[DFT-PBEsol] TaMoN2 (space group P-3m1), (10-10) facet, 5.0 Å film: vacuum work function = 4.72 eV
[DFT (LDA)] molybdenum, (110) facet, 4.4 Å film: vacuum work function = 4.66 eV; vs lab value: work function 4.95 eV ((110) face)
[rev-vdW-DF2] radium, (110)-oriented slab, about 11 Å thick: vacuum work function = 2.53 eV
[DFT-PBEsol] WMo (space group Cmmm), (100) surface, 9.4 Å film: vacuum work function = 4.13 eV
[DFT-PBEsol] CaCoNiP2 (space group I-4m2), (100) surface, 7.7 Å film: vacuum work function = 3.98 eV
[DFT-PBE] MoSSe, phosphorus-on-sulfur substitution (P_S) in a sheet, 25% P: vacuum work function = 5.60 eV
[PW91] Ni3Sn4 (space group C2/m), (001) facet, 5.1 Å film: vacuum work function = 4.21 eV
[DFT-PBE] TiTaCo2Si2 (space group Pmn21), (100) facet, 7.3 Å film: vacuum work function = 4.52 eV
[r2SCAN+rVV10] graphite (C) (space group P63/mmc), sheet, 5 layers: vacuum work function = 4.31 eV; vs lab value: C (graphene, P63/mmc): work function 4.5 eV (monolayer, UPS)
[DFT-PBEsol] VAlO3 (space group R-3), (0001) facet, 13.6 Å film: vacuum work function = 3.45 eV
[DFT-r2SCAN] rocksalt hafnium monocarbide, (001) facet, 4.6 Å film: vacuum work function = 3.10 eV; vs lab value: HfC (Fm-3m): work function 3.47 eV (298 K)
[DFT-PBE] indium bismuthide (space group P4/nmm), (100) facet, 4.9 Å film: vacuum work function = 4.04 eV